Calculated properties

DFT-LDA run on cubic Li2PbBi intermetallic (Fm-3m), compare: mixture finished: volume in the local-density approximation = 21.47 Å³/atom, LDA-calculated formation enthalpy ΔHf at 0 K = -0.391 eV/atom
r2SCAN meta-GGA run on cubic niobium iron arsenide (NbFeAs) (F-43m) finished: magnetic moment = 0.00 Bohr magnetons per atom
r²SCAN+rVV10 run on NbVO2(PO4)2 (P4/n) finished: E_f = -2.59 eV/atom
r2SCAN meta-GGA run on hexagonal NaC4N3 (P6322) finished: theoretical VBM–CBM gap = 3.49 eV
r2SCAN meta-GGA run on rhombohedral silver indium sulfide (AgInS2) (R-3m) finished: calculated density = 5.97 g/cm^3, E_hull (compound itself excluded from the hull) = 44 meV per atom, cohesive energy of the solid = 3.33 eV/atom; vs measured: AgInS2 (chalcopyrite, I-42d): density 4.97 g/cm³
r2SCAN meta-GGA run on Ir3Pd3Pt4H2 (P-4m2) finished: energy width of the hyperbolic regime = 0.00 eV, metric chroma (C*) = 3, L* = 89, red–green coordinate a* = 1, b* color value (+ yellow, − blue) = 3, minimum plasma frequency over polarization directions = 3.92 eV
r2SCAN meta-GGA run on Ruddlesden-Popper Ba2SnO4 (I4/mmm) finished: hole effective mass in the heaviest direction = 2.66 m0, splitting between the top two valence bands at the VBM = 0.73 eV, smallest vertical gap to the next band up among states near the conduction band edge = 1.11 eV, smallest separation ΔE_min to the next band for near-edge hole states = 0.15 eV
r2SCAN meta-GGA run on CsNaHg2P2 (Ibam) finished: magnetic moment = 0.00 Bohr magnetons per atom
r2SCAN meta-GGA run on tetragonal SrPoF4 (I4/mcm) finished: frequency of the highest optical mode at q = 0 neglecting LO–TO splitting = 442 1/cm
r2SCAN meta-GGA run on La2SeF4 (R-3m) finished: r2SCAN high-frequency relative permittivity = 4.09
r²SCAN+rVV10, from the optical spectrum run on orthorhombic mercury tantalum chloride (Hg4TaCl6) (Ama2) finished: Drude plasma frequency = 3.84 eV
r²SCAN+rVV10 run on hexagonal barium aluminum phosphide (BaAl2P2) (P63/mmc) finished: magnetic moment = 0.00 Bohr magnetons per atom
r2SCAN meta-GGA run on TmAlB4 (Pbam) (remark: 4f moments left out) finished: magnetic moment = 0.00 Bohr magnetons per atom
phonons alone in r²SCAN, at 300 K run on Rh3In2S2 shandite finished: electron mean free path λ at 300 K (r2SCAN) = 3.8 nm
r2SCAN meta-GGA run on orthorhombic titanium cobalt phosphide (TiCoP) (Pnma) finished: rms electron velocity at the Fermi level = 1.85 10⁵ m/s
r²SCAN+rVV10 run on cubic sodium lithium radium fluoride (NaLiRa2F6) (Fm-3m) finished: calculated density = 7.01 g/cm^3, E_hull (compound itself excluded from the hull) = 5 meV per atom, cohesive energy of the solid = 4.86 eV/atom
HSE06 hybrid DFT run on monoclinic BaCl2·2H2O (P21/c) finished: theoretical lowest direct bandgap = 6.84 eV
HSE06 hybrid DFT run on triclinic Na2(NO2)(NO3) (P1) finished: theoretical lowest direct bandgap = 4.70 eV
rev-vdW-DF2 run on monoclinic TlOH·H2O (Pc) finished: magnetic moment = 0.00 Bohr magnetons per atom
r2SCAN meta-GGA run on TiP-type HfAs finished: intraband plasma energy at the r2SCAN level = 3.08 eV, r2SCAN resistivity of a square wire of width 8 nm at 300 K = 55.0 μΩ cm, electrical resistivity due to phonon scattering at 77 K, calculated with Ziman's formula and the r2SCAN functional = 6.49 μΩ cm, phonon-limited temperature coefficient of resistivity α (r2SCAN, 300 K) = 0.35 % per K, Drude relaxation time at 300 K (r2SCAN) = 14.2 fs, resistivity anisotropy ρ_max/ρ_min (r2SCAN) = 1.66
r2SCAN meta-GGA run on hexagonal lutetium scandium telluride (LuSc2Te3) (P63/mmc) finished: magnetic moment = 0.00 Bohr magnetons per atom
r2SCAN meta-GGA run on BaAlH4Br (R3m) finished: theoretical lowest direct bandgap = 4.50 eV
HSE06 hybrid DFT run on orthorhombic Al4CO4 (Cmc21) finished: E_f = -2.40 eV/atom; vs measured: formation enthalpy -2303 kJ/mol (powder, 298.15 K, vapour pressure measurements)
r2SCAN meta-GGA run on NaLiHg2As2 (P-3m1) finished: volume per atom = 22.7 Å³/atom